[PBE0@PBE] InAlN2 in Pmc2_1, No. 26, (010) slab, film 17.4 angstroms in thickness: calculated electronic band gap = 2.7 eV; vs experimental value: Al0.5In0.5N (alloy, wurtzite, P63mc): optical gap = 2.56 eV (film, sputtered on sapphire, degenerate n-type 10^20-10^21 cm-3, Burstein-Moss shifted)
[DFT (PBE)] PdNiSi2 in P21/m: calculated electronic band gap = 0.0 eV
[PW91] YScN2, (110)-oriented film, ~10 Å thick ({100} of the parent cubic lattice), outermost Y replaced by In: calculated electronic band gap = 0.4 eV
[DFT (LDA)] HfTiO4 in Cmmm: calculated electronic band gap = 2.1 eV; vs experimental value: HfTiO4 (orthorhombic, Pbcn): optical gap = 3.42 eV (film, as deposited, indirect allowed transition, XPS Hf:Ti 0.48:0.52, optical absorption)
[HSEsol] NaBiAsBr in R3m: calculated electronic band gap = 1.2 eV
[RPBE+D3] InSbTe3 in R3m, No. 160, free-standing 2D crystal, 3 monolayers: calculated electronic band gap = 0.0 eV
[DFT (r2SCAN)] Au in Im-3m, (001) surface, 11.6 Å film: calculated electronic band gap = 0.0 eV; vs experimental value: bulk Au (Fm-3m): band gap = 0 eV (a metal, no gap)
[DFT (r2SCAN)] InTe in C2/m, No. 12: calculated electronic band gap = 0.3 eV; vs experimental value: InTe (I4/mcm): band gap = 0.22 eV (polycrystal, optical absorption)
[revPBE] InSn in P6_3/mmc, No. 194, (10-10) slab, film 12.0 angstroms in thickness: calculated electronic band gap = 0.0 eV; vs experimental value: bulk InSn (phase not stated): band gap = 0 eV (a metal, no gap)
[DFT (PBEsol)] Y2Si3N4O3 melilite, (100) slab, film 7.6 angstroms in thickness: calculated electronic band gap = 1.4 eV
[rVV10] ZnI2 in P4_2/nmc, No. 137, free-standing 2D crystal, 2 monolayers: calculated electronic band gap = 2.2 eV; vs experimental value: bulk ZnI2 (I41/acd): band gap = 4.75 eV
[DFT (LDA)] HfZrGe2O8 in I-4, No. 82: calculated electronic band gap = 3.8 eV
[GW (G0W0@PBE)] CaTiO3 in Imma: calculated electronic band gap = 3.7 eV; vs experimental value: CaTiO3 (Pnma): band gap = 3.62 eV
[hybrid DFT (HSE06)] Na3Sc3Ag6As4P2 in P321, No. 150 (remark: doubtful: the step to a band edge, which was taken from another method's bands, may not hold here): calculated electronic band gap = 0.0 eV
[hybrid DFT (HSE06)] tetradymite-type Sb2SeTe2 in R-3m, No. 166, free-standing 2D crystal, 3 monolayers: calculated electronic band gap = 0.4 eV; vs experimental value: bulk Sb2SeTe2 (R-3m): band gap = 0.34 eV (296 K, optical transmission)
[DFT (PBEsol)] D022 VPt3: calculated electronic band gap = 0.0 eV